Simulation summary

SbVCl4I4 [Pmmm], +4.5% shear, axes [100] and [001]; LDA; net magnetization 0.08 μ_B/atom
Na6VO5 [Cmcm]; PBE+U; net magnetization 0.08 μ_B/atom
NiFe [R-3m]; PBE; net magnetization 1.60 μ_B/atom; vs expt.: NiFe (alloy, Fm-3m): saturation moment per atom 1.64 μB (magnetic induction)
Na2Cu2WO6 [C2/m]; r²SCAN+rVV10; net magnetization 0.00 μ_B/atom
Fe2CoPt3Ni2 [Pmm2]; SCAN; net magnetization 1.42 μ_B/atom
σ-Ni2P2O7 [P21/c], -1% biaxial strain in the (001) plane; HSEsol (remark: not the ground state); net magnetization 0.36 μ_B/atom
Cr2PAs [P-6m2]; PBEsol; net magnetization 1.08 μ_B/atom
BaCaV2O6 [P4/mmm]; PBEsol (remark: doubtful); net magnetization 0.07 μ_B/atom
LuScFe4O8 [C2/m]; PBE (remark: not the ground state); net magnetization 1.29 μ_B/atom
HfVSe4, sheet, +1% uniaxial strain along a shortest lattice vector, other dimensions held; PBEsol; net magnetization 0.19 μ_B/atom
CoPO4 [P3121]; PBE; net magnetization 0.67 μ_B/atom
Fe2CoPd3Ni2 [Amm2]; PBE; net magnetization 1.26 μ_B/atom